Simulation summary

Experimentally, InSe2Tl (I4/mcm) has a volume of 27.90 Å³/atom (diffraction). PET-OMAD-S (machine-learned potential) predicts that TlSe-type InSe2Tl has a volume of 27.1 A^3/atom. PBEsol gives HfNbC2 (space group I41/amd) (remark: without LO-TO splitting) an ω_max(Γ) of 622 cm-1. PBE predicts that GaF3 (space group R-3c) (remark: doubtful) has a hole effective mass mh* harmonically averaged over directions of 5.139 m_e. LDA gives Cs2GeH6 (space group Fm-3m, No. 225) a hole effective mass mh* harmonically averaged over directions of 1.233 m_e, a Voigt–Reuss–Hill shear modulus of 10.56 GPa, a Young's modulus (Voigt–Reuss–Hill average) of 28.11 GPa, an elastic stiffness coefficient c11 of 46.04 GPa and an elastic stiffness coefficient c12 of 18.58 GPa. r²SCAN predicts that Li2MgPb (space group Fm-3m, No. 225) has an average DOS within approximately ±0.2 eV of the Fermi level of 0.222 states/eV per atom and an average electron speed at the Fermi level of 8.849 10⁵ m/s. PW91 predicts that antifluorite Li2Se (at p = 1.5 GPa) has a calculated Eg^dir of 3.544 eV. Experimentally, CaS (Fm-3m) has a = 5.69 Å (cubic) and a density of 2.58 g/cm³ (oldhamite, 298 K). PBEsol gives rock-salt CaS (space group Fm-3m, No. 225) a length of lattice vector a of 5.639 angstrom, a mass density of 2.672 g/cm³, a mean NN distance of 2.820 angstrom and an average nearest-neighbor distance around S (CN = 6) of 2.820 angstrom. PBEsol predicts that AlB2-type NbB2 (space group P6/mmm) (remark: without LO-TO splitting) has an ω_max(Γ) of 810 cm-1. PBEsol+D3(BJ) gives AsB2Sb (space group P-4m2, No. 115) (at p = 12 GPa) a volume of 14.1 A^3/atom. PBE gives AlBNNi (space group P4/nmm, No. 129) a calculated band gap Eg of 0.00 eV. When unstrained AsNi (P63/mmc) is measured, the resistivity is 34 μΩ cm (powder, 300 K, four-lead). PBEsol predicts that niccolite (AsNi) ((0001)-plane biaxial strain: +1%) has a bulk resistivity at room temperature of 18.1 μΩ·cm. PBEsol gives AlCuIr (space group F-43m, No. 216) an elastic stiffness coefficient c44 of 7.67 GPa, a Poisson's ratio (Voigt–Reuss–Hill average) of 0.475, a longitudinal wave speed cL in a polycrystal of 4.194 km/s, a vt (polycrystal) of 0.912 km/s and a θD from elastic constants of 126.1 K.